First-principles data

RPBE gives a (111)-oriented film of NiCu2 (approximately 13 Å thick, with Ta on the outermost Cu sites) a vacuum work function of 3.2 eV.
DFT (PBEsol) predicts that the (11-20) facet of strontium cerate (P3m1) (5.7 Å thick) has a surface energy per unit area of 0.9 J/m2.
WC predicts that the (010) facet of MgScGe2 (Amm2) (8.1 Å thick) has a vacuum work function of 4.1 eV.
GW (G0W0 from PBE) predicts that zinc-blende boron arsenide has a calculated band gap Eg of 1.6 eV. Experiment gives it a band gap of 1.83 eV (zincblende, single crystal, UV-Vis transmission).
HSE06@PBE predicts that the (010) facet of Ga2AlPAs2 (Imm2) (6.0 Å thick) has a calculated band gap Eg of 0.9 eV.
DFT (PBEsol) gives a S-for-I substitution in a sheet of LuTlPI (11.1% S doping) (remark: doubtful) a vacuum work function of 5.3 eV.
DFT (PBE) gives the (010) facet of TaNb2CN2 (Imm2) (4.4 Å thick) a surface energy per unit area of 1.2 J/m2.
DFT (PBE) gives a Sn-for-In substitution in InHF2 (P4/mmm) (1 out of 8) (remark: doubtful) a substitution energy E_sub of 0.2 eV.
DFT (PBEsol) gives a neutral Sn vacancy in Na2HgSn (F-43m) (periodic cell with 32 atoms) a mean radial shift ⟨Δr⟩ of the defect's first neighbours (negative if inward) of -0.278 Å and a maximum host-atom displacement Δr_max of 0.616 Å.
DFT (PBE) predicts that a (111)-oriented film of CuNi3 (approximately 8 Å thick, with Pt on the outermost Cu sites) has a magnetization M of 0.5 Bohr magnetons per atom.
DFT (PBE) predicts that a Cd-for-Al substitution (site 2 of 5) in ordered W0.5Mo0.5Al5 (P312) (1 out of 30) has a substitution energy E_sub of 1.4 eV.
optB86b-vdW predicts that a two-dimensional crystal of ordered W0.5Mo0.5S2 (C2/m) (thickness of 2 layers) has an E_vac − E_VBM of 5.5 eV.
HSE06 hybrid DFT predicts that a S-for-O substitution (site 9 of 9) in Na5H7Se4O18 (P-1) (1 out of 18) has a calculated width of the largest electronic gap close to EF of 4.418 eV and a calculated gap between the highest occupied and lowest unoccupied levels of 4.418 eV.
DFT (PBE) predicts that the (001) surface of orthorhombic PtSi (Pnma) (11.8 Å film) has a DOS within ~0.2 eV of EF of 0.278 states/eV per atom.
MACE-MPA-0+D3(BJ) (machine-learned potential) predicts that BiSbSTe2 (R3m) has a stiffness matrix element C44 of 23.12 GPa and a Poisson's ratio (Hill) of 0.268.
DFT-LDA predicts that a Mn-for-Li substitution in Na2LiF3 (P-3m1) (1 out of 4) (remark: doubtful: it includes the strain energy of another functional's geometry) has a substitution energy E_sub of 5.8 eV.